Calculated properties

With MACE-MPA-0 (machine-learned potential), we obtain for the (11-20) surface of MgZnSSe (space group P3m1) (8.1 Å film) a surface formation energy of 0.31 J/m2.

With PBE+D3(BJ), we obtain for a two-dimensional (2D) nanosheet of 1T-hafnium disulfide (4 ML) an electron effective mass m* of 0.44 m0.

With PBEsol+U, we obtain for the (010) surface of FeTeS (space group Pmn21) (19.4 Å film) (remark: doubtful) a work function φ of 4.99 eV.

Calculations on PdAs2 (palladium diarsenide) (space group Pa-3, No. 205) with DFT-r2SCAN yield an average volume per atom of 18.2 Å³ per atom. Experimentally, PdAs2 (Pa-3) has a volume of 17.81 Å³/atom (diffraction).

Calculations on Ta3Nb3Fe7 (space group R3m) with SevenNet-l3i5 (machine-learned potential) yield a speed of sound (shear waves, polycrystal) of 2.466 km/s and a θ_D from elastic constants of 341.4 K.

With DFT-PBEsol, we obtain for zirconium titanium nitride (ZrTi5N6) (space group C2/m, No. 12) a lowest ω_opt(Γ) (< 0 if imaginary) of 165.9 cm-1.

Calculations on a two-dimensional (2D) nanosheet of tin zinc sulfide (SnZnS2) (space group R3m, No. 160) (2 ML) with GLLB-SC yield a computed E_g of 2.19 eV.

Calculations on the rock-salt lithium hydride (110) surface (d_slab = 18.3 Å) with DFT-PBEsol yield a computed smallest direct gap of 2.687 eV.

With DFT (LDA), we obtain for Ni (nickel) (space group Fm-3m, No. 225) a density of states within about 0.4 eV of the Fermi energy of 1.507 states/eV per atom, a spin polarization near the Fermi level of -62.98 % and a largest atomic spin magnetic moment of 0.636 Bohr magnetons. In experiments on it, the ordered moment is 0.62 μB (for Ni, neutron scattering).

Calculations on a (11-20)-oriented surface of gallium aluminum phosphide (Ga2AlP3) (space group P3m1, No. 156) (d_slab = 7.8 Å) with DFT-PBE yield a surface formation energy of 0.78 J/m2.

Calculations on the hexagonal molybdenum phosphide (11-20) surface (d_slab = 8.1 Å) with DFT-PBE yield a surface formation energy of 2.41 J/m2.

With PBE+D3(BJ), we obtain for a two-dimensional (2D) nanosheet of HfSeTe (space group P3m1, No. 156) (number of layers: 1) a work function φ of 4.77 eV.